r²SCAN predicts that Ca<sub>3</sub>Co<sub>2</sub>O<sub>6</sub> [R-3c, no. 167] (remark: the magnetic order is undecided) has a magnetisation of 0.38 T and a lead of parallel spins over the best other order of 0.0 meV per magnetic atom. When Ca3Co2O6 (R-3c) is measured, the saturation moment per atom is 0.4364 μB (Ca3Co2O6-type chain structure, magnetization).

HSE predicts that KErTe2 [R-3m] (remark: 4f levels left out) has a calculated band gap of 1.9 eV.

vdW-DF-cx predicts that As<sub>3</sub>Se<sub>2</sub> [R-3m, no. 166] has a density of 5.90 g/cm³, an energy above competing phases of 44 meV/atom and a states at Fermi level of 0.45 per eV per atom.

Boltzmann equation in PET-MAD, on a structure that the potential relaxed and DFT didn't gives Ga<sub>2</sub>Mg<sub>3</sub>Se<sub>6</sub> [C2, no. 5] (temperature: 300) a share of the lattice thermal conductivity that is tunnelling between modes at 300 K by the Boltzmann equation in a learned potential of 1.16 %, a share of the heat-carrying phonons' scattering that is by four-phonon collisions at 300 K by the Boltzmann equation in a learned potential of 7.1 %, a free path beyond which half of the heat is carried at 300 K by the Boltzmann equation in a learned potential of 92.7 nm, a lattice thermal conductivity along a at 300 K by the Boltzmann equation in a learned potential of 6.38 W/(m K), a lattice thermal conductivity along b at 300 K by the Boltzmann equation in a learned potential of 6.99 W/(m K) and a lattice thermal conductivity along c at 300 K by the Boltzmann equation in a learned potential of 7.63 W/(m K).

the Wannier-Mott model (on r2SCAN's masses and permittivity) gives wurtz-stannite CdGeLi<sub>2</sub>S<sub>4</sub> (remark: by the Wannier-Mott model) a calculated binding energy of the exciton that the optical gap counts of 0.15 eV.

r²SCAN predicts that Pd<sub>5</sub>Y<sub>3</sub> [Cmcm, no. 63] has a phonon-limited resistivity at 300 K along the best direction of 17.69 μΩ cm.

a learned potential, Reuss's bound at 300 K, on a structure that the potential relaxed and DFT didn't predicts that Ga<sub>3</sub>Rh<sub>4</sub>Tb<sub>2</sub> [Cmce, no. 64] has a Reuss bulk modulus at 300 K by a learned potential of 139.7 GPa.

HSE predicts that AlTaO<sub>4</sub> (aluminum orthotantalate) [C2/m, no. 12] has a calculated least direct gap of 6.08 eV.

r²SCAN gives GaN<sub>3</sub>Ti<sub>4</sub> [P6<sub>3</sub>/mmc, no. 194] a shear modulus of 158 GPa and a Young's modulus of 381 GPa.

HSE gives O<sub>16</sub>Sr<sub>2</sub>Zr<sub>7</sub> [R-3, no. 148] (temperature: 300) a lattice thermal conductivity in its best direction at 300 K by the Boltzmann equation in HSE06 of 6.40 W/(m K), a mean lattice thermal conductivity with one isotope of each element at 300 K by the Boltzmann equation in HSE06 of 5.77 W/(m K), a share of the heat-carrying phonons' scattering that is by four-phonon collisions at 300 K by the Boltzmann equation in HSE06 of 3.8 %, a free path beyond which half of the heat is carried at 300 K by the Boltzmann equation in HSE06 of 36.1 nm, a lattice thermal conductivity along a at 300 K by the Boltzmann equation in HSE06 of 5.43 W/(m K) and a lattice thermal conductivity along b at 300 K by the Boltzmann equation in HSE06 of 5.43 W/(m K).

Boltzmann equation in PET-MAD, on a structure that the potential relaxed and DFT didn't predicts that SrSiO3 [C2/c] (temperature: 300) has a mean lattice thermal conductivity at 300 K by the Boltzmann equation in a learned potential of 2.53 W/(m K), a lattice thermal conductivity in its best direction at 300 K by the Boltzmann equation in a learned potential of 2.79 W/(m K), a lattice thermal conductivity in its worst direction at 300 K by the Boltzmann equation in a learned potential of 2.39 W/(m K), a ratio of the best direction's lattice thermal conductivity to the worst's at 300 K by the Boltzmann equation in a learned potential of 1.17, a mean lattice thermal conductivity with one isotope of each element at 300 K by the Boltzmann equation in a learned potential of 2.54 W/(m K) and a mean width of the phonons, as a share of their frequency, at 300 K by the Boltzmann equation in a learned potential of 2.25 %.

r²SCAN gives Mn10Ge3Si3 [P-62m] a bulk modulus of 129 GPa.

r²SCAN gives Fe5Al8 [I-43m] a shear modulus of 55 GPa and a Young's modulus of 145 GPa.

r2SCAN+DMFT at 600 K with a fixed double counting predicts that RbMn2Te4 [P2/m] has a resistivity's change with a tenth of the assumed scattering rate of 24 % and a paramagnet's electronic thermal conductivity at 600 K by DMFT of 5.1 W/(m K).

Boltzmann equation in r2SCAN gives delafossite AgO<sub>2</sub>Sc a share of the lattice thermal conductivity that is tunnelling between modes at 300 K by the Boltzmann equation in r2SCAN of 0.75 %, a ratio of the best direction's lattice thermal conductivity to the worst's at 300 K by the Boltzmann equation in r2SCAN of 1.36, a lattice thermal conductivity in its worst direction at 300 K by the Boltzmann equation in r2SCAN of 21.19 W/(m K), a mean width of the phonons, as a share of their frequency, at 300 K by the Boltzmann equation in r2SCAN of 3.98 %, a mean lattice thermal conductivity at 300 K by the Boltzmann equation in r2SCAN of 23.77 W/(m K) and a mean lattice thermal conductivity in r2SCAN at 300 K in grains of 50 nm of 12.1 W/(m K).

Boltzmann equation in r2SCAN predicts that Cd<sub>3</sub>O<sub>7</sub>Ti<sub>2</sub> [Cmc2<sub>1</sub>, no. 36] has a share of the lattice thermal conductivity that is tunnelling between modes at 300 K by the Boltzmann equation in r2SCAN of 29.96 %, a ratio of the best direction's lattice thermal conductivity to the worst's at 300 K by the Boltzmann equation in r2SCAN of 1.05, a lattice thermal conductivity in r2SCAN at 300 K in the worst direction of 2.46 W/(m K), a mean width of the phonons, as a share of their frequency, at 300 K by the Boltzmann equation in r2SCAN of 4.42 % and a mean lattice thermal conductivity at 300 K by the Boltzmann equation in r2SCAN of 2.53 W/(m K).